First-principles data

Task: estimate the PBE+D3(BJ) result for VPtSSe3 (space group P3m1).
Answer: net spin moment 0.21 μB per atom

Task: estimate the MACE-MPA-0+D3(BJ) (machine-learned potential) result for Al4NPAs2 (space group I-4).
Answer: enthalpy of formation -0.62 eV atom⁻¹

Q: What does HSE06@PBE give for Cd2HgZn3S6 (space group P3m1)?
A: The computed lowest direct bandgap is 1.714 eV.

Task: estimate the SevenNet-0 (machine-learned potential) result for CoPtNi2 (space group Pmm2).
Answer: enthalpy of formation -0.03 eV atom⁻¹

Task: estimate the GGA-PBE result for ordered Ta0.8Nb0.2C (space group I4/mmm).
Answer: atomic volume 11.2 Å³/atom

Q: What does PBE+U give for NaLiCrF5 (space group P-1)?
A: The maximum atom-resolved spin moment is 2.920 Bohr magnetons.

Q: What does r2SCAN meta-GGA give for 9R-BaMnO3 (remark: not the ground state)?
A: The net spin moment is 0.60 μB per atom.

Task: estimate the optB88-vdW result for Cs3Sr (space group Pm-3m).
Answer: enthalpy of formation 0.10 eV atom⁻¹

Q: What does RPBE give for Sc2PbHfO6 (space group Pmn21)?
A: The directional harmonic mean hole mass ⟨1/m_h*⟩⁻¹ is 1.896 m₀.

Task: estimate the optB88-vdW result for WMoO4 (space group P-6m2) (-3% biaxial strain in the (0001) plane).
Answer: directional harmonic mean hole mass ⟨1/m_h*⟩⁻¹ 0.543 m₀, strain energy E_s 46.21 meV atom⁻¹ and average in-plane stress (tensile positive) -22.73 GPa

Q: What does GGA-PBEsol give for ScInAlN3 (space group P3m1) (-0.5% biaxial strain in the (0001) plane)?
A: The relative change in the (0001) interplanar spacing is 0.225 %.

Q: What does GGA-PBEsol give for alpha-Si3N4 (+1.5% uniaxial strain along [1-100]) (remark: doubtful)?
A: The directional harmonic mean hole mass ⟨1/m_h*⟩⁻¹ is 1.341 m₀.

Q: What does GFN1-xTB (tight binding) give for GeSi2N4 (space group Cc)?
A: The electron effective mass m* is 0.70 m₀.

Q: What does PET-MAD-S 1.6 (machine-learned potential) give for Ga3SbAs2 (space group Imm2)?
A: The B_0 is 58 GPa.

Q: What does GGA-PBEsol give for TiIr3O8 (space group C2/m)?
A: The mean density of states in a window of roughly ±0.4 eV centred on E_F is 0.410 states/eV per atom.

Q: What does PET-MAD-S 1.6 (machine-learned potential) give for B1 LiCl (+2% uniaxial strain along [111])?
A: The atomic volume is 17.0 Å³/atom.
Experiment gives unstrained LiCl (Fm-3m) a volume of 17.00 Å³/atom (diffraction).